According to PBEsol, Nb3Cr3N (Fd-3m) has a shear modulus of 111 GPa and a Young's modulus of 291 GPa.

According to HSE06, BaIn2As2 (P2/m) has a calculated least direct gap of 0.63 eV.

According to r2SCAN+rVV10, Al6C3N2 (R-3m) has an energy of formation of -0.7 eV/atom.

At the HSE06 level, schafarzikite-type zinc antimonite shows a static permittivity of 10.

According to r2SCAN+rVV10, Sr4SiAs4 (P-43n) has an energy of formation of -1.2 eV/atom.

At the r2SCAN+rVV10 level, AgPS (Pnma) shows a bulk modulus of 65 GPa.

According to r2SCAN, NaZr3Te6 (P-3m1) has a net moment of 0.0 μB/atom.

At the r2SCANh level, calcium pyroniobate (P2_1) shows an electronic permittivity of 4.24, a lowest optical vibration at Γ of 60 cm⁻¹ and a highest vibration at Γ, with the longitudinal shift of 906 cm⁻¹.

According to r2SCAN, Li3Nb6O11 (P-3m1) has a volume of 12 Å³/atom.

According to r2SCAN, YSc2N3 (P-3m1) has a volume of 12 Å³/atom.

Measurements on Ca4Al6O13 (I-43m) find a volume of 15.12 Å³/atom (diffraction). According to r2SCAN, Ca4Al6O13 (I-43m) has a volume of 15 Å³/atom.

At the r2SCAN level, ZrVAs (I4/mmm) shows a calculated band gap of 0.0 eV.

At the r2SCAN+rVV10 level, Sc5Sb4Te (Immm) shows a bulk modulus of 72 GPa.

At the r2SCAN level, the (011) face of Ca3Cu4Si4 (Immm) shows a surface energy of 1.1 J/m2.

According to HSE06, CaGe4O9 (P321) has an energy of formation of -1.9 eV/atom.

At the r2SCAN+rVV10 level, the (221) surface of La2UTc2 (C2/c) shows a surface energy of 1.3 J/m2.